Computed values

[r2SCAN] Nb2TiCN2 (I4/mmm): density ρ = 7.122 g/cm3, average nearest-neighbor distance = 2.127 Å, lattice parameter a = 3.095 Å, c-axis lattice parameter = 13.32 Å, average Nb-site bond length (6 nearest neighbors) = 2.202 Å
[r2SCAN] Ti5Ta (P-1): electronic density of states near the Fermi level (within about 0.2 eV) = 1.416 states/eV per atom
[HSE06] RuNi3Al4 (Im-3m): cell volume per atom = 12 Å3/atom
[PBEsol] In2S3 (C2/m), +3% biaxial strain in the (001) plane: calculated VBM–CBM gap = 0.9 eV [experiment: unstrained In2S3 (I41/amd): band gap 2.1 eV]
[PBEsol] HgAuBi2As2 (Pm): density ρ = 11.04 g/cm3, average nearest-neighbor distance = 2.749 Å, lattice parameter a = 4.997 Å, b-axis lattice constant = 4.081 Å, c-axis lattice parameter = 7.118 Å, β (conventional cell) = 90.37 degrees
[PBEsol] Zn2Ga2O5 (R3m), lattice fixed to that of Cd2Ga2O5: lowest optical phonon frequency at Γ (imaginary shown as negative) = 58.37 cm⁻¹
[LDA] TiMnRhPb (F-43m): bulk modulus K = 202 GPa
[MACE-MPA-0 (machine-learned potential)] Rb3KI4 (Cmmm), biaxial ε_∥ = -2%, (001) plane: cell volume per atom = 49 Å3/atom
[HSE06] YTiNO2 (I2_12_12_1): cell volume per atom = 11 Å3/atom
[MACE-MPA-0 (machine-learned potential)] barium titanium oxide (BaTiO3) (R-3): cell volume per atom = 15 Å3/atom [experiment: BaTiO3 (R3m): volume 12.84 Å³/atom (diffraction)]
[PBEsol+U] lanthanum oxide bromide (LaOBr) (P4/nmm): calculated minimum direct energy gap = 3.598 eV [experiment: band gap 5.35 eV (powder, diffuse reflectance)]
[PET-OMat-S (machine-learned potential)] TaHfMo2P4 (Amm2): cell volume per atom = 16 Å3/atom
[r2SCAN] BaMgSn2Te4 (P2/m): formation energy per atom = -0.8 eV atom⁻¹
[PBEsol] CdZnTe2 (Pmm2): calculated VBM–CBM gap = 0.8 eV
[MACE-MPA-0 (machine-learned potential)] TiIr (P4/mmm): formation energy per atom = -0.9 eV atom⁻¹
[HSE12s] WZrS2Se2 (P3m1), biaxial ε_∥ = +0.8%, (0001) plane: electronic density of states near the Fermi level (within about 0.2 eV) = 0.215 states/eV per atom